DFT results

According to DFT (PBEsol), Ba4Cu3 [C2/m] has a formation energy of 0.1 eV per atom.

According to DFT (PBEsol), a niobium-for-zirconium substitution (Nb_Zr) in L12 Al₃Zr [Pm3̄m, #221] (1 of 8 replaced) has a substitution energy of 1.0 eV.

At the SG4 level, Ir₂MoHg [P4/mmm, #123] shows a volume of 16 Å³ per atom.

At the r2SCANh level, a neutral vacant germanium site (Va_Ge) in Cs₂GeBr₆ [Fm3̄m, #225] (36-atom host supercell) shows a theoretical widest gap near the Fermi level of 1.066 eV and a theoretical gap between filled and empty levels of 1.066 eV.

At the r2SCAN+D3(BJ) level, RhCu₂I₆ [R3̄, #148] shows a density of states within about 0.4 eV of the Fermi level of 0.844 states/eV per atom.

At the DFT (PBEsol) level, the (100) surface of HfPt2Cu [I4/mmm] (5.9 Å film) shows a surface energy of 2.5 J/m².

At the WC level, Ti₄CO₃ [Pm3̄m, #221] (remark: doubtful: it includes the strain energy of another functional's geometry) shows a formation energy of -2.1 eV per atom.

According to DFT (PBEsol), Ru2PtCuAl2 [P4/mmm] has a volume of 13 Å³ per atom.

At the DFT (PBEsol) level, Fe₆MgGe₆ [P6/mmm, #191] shows a lattice constant a of 4.962 Å, a lattice constant c of 7.885 Å, a density of 7.853 g/cm³, a mean distance to the nearest neighbour of 2.467 Å and a shortest distance between two atoms of 2.433 Å. Experimentally, it has a = 5.067, c = 8.047 Å and a density of 7.3 g/cm³.

At the PET-OMAD-S (machine-learned potential) level, YInSe2 [R-3m] shows a volume of 27 Å³ per atom.

At the AM05 level, the (112̄0) surface plane of ordered Mg₀.₅Hg₀.₅I [R3̄m, #166] (10.2 Å thick film) shows an electron affinity of 2.5 eV.

At the BEEF-vdW level, a lead-for-indium substitution (Pb_In) (next to 2 In and 8 Sb) in In₆AsSb₅ [P4mm, #99] (1 of 12 replaced) shows a density of states within about 0.4 eV of the Fermi level of 0.382 states/eV per atom.

According to DFT (LDA), a (110) thin film of CuPdHf (~7 Å thick) has a density of states within about 0.2 eV of the Fermi level of 0.641 states/eV per atom.

According to r2SCAN+D3(BJ), Bi₅Y₆Te [C2/m, #12] has a density of states within about 0.4 eV of the Fermi level of 0.211 states/eV per atom.

At the DFT (r2SCAN) level, Ti3MnPd4 [P4/mmm] shows a formation energy of -0.5 eV per atom.

At the HSE12s level, the (100) surface of ZrNbGa [I4/mmm] (3.8 Å film) shows a density of states within about 0.2 eV of the Fermi level of 1.116 states/eV per atom.